| Formula | Symmetry | System | experiment | Method | Remark | Result |
|---|---|---|---|---|---|---|
| CO2 | P42/mnm | started as P41212 | CO2 (Pa-3): volume 14.82 Å³/atom (150 K, diffraction) | HSE06+D3 | doubtful: two programs disagree under rVV10 | volume 15.2 Å3/atom |
| tetragonal Sm4SbSe3 | I4/mmm, #139 | (001)-plane biaxial strain: -3%, cell clamped out of plane | - | r2SCAN | - | net magnetic moment μ 2.87 μB/atom |
| tetragonal Zn2AgNaF6 | P4/mmm, #123 | - | - | PBEsol | - | volume 12.7 Å3/atom |
| trigonal GaInAs2 | P3m1, #156 | in the InGaP2 lattice | - | r2SCAN | - | avg. NN distance rNN 2.417 angstrom; average As-site bond length (4 nearest neighbors) 2.463 angstrom |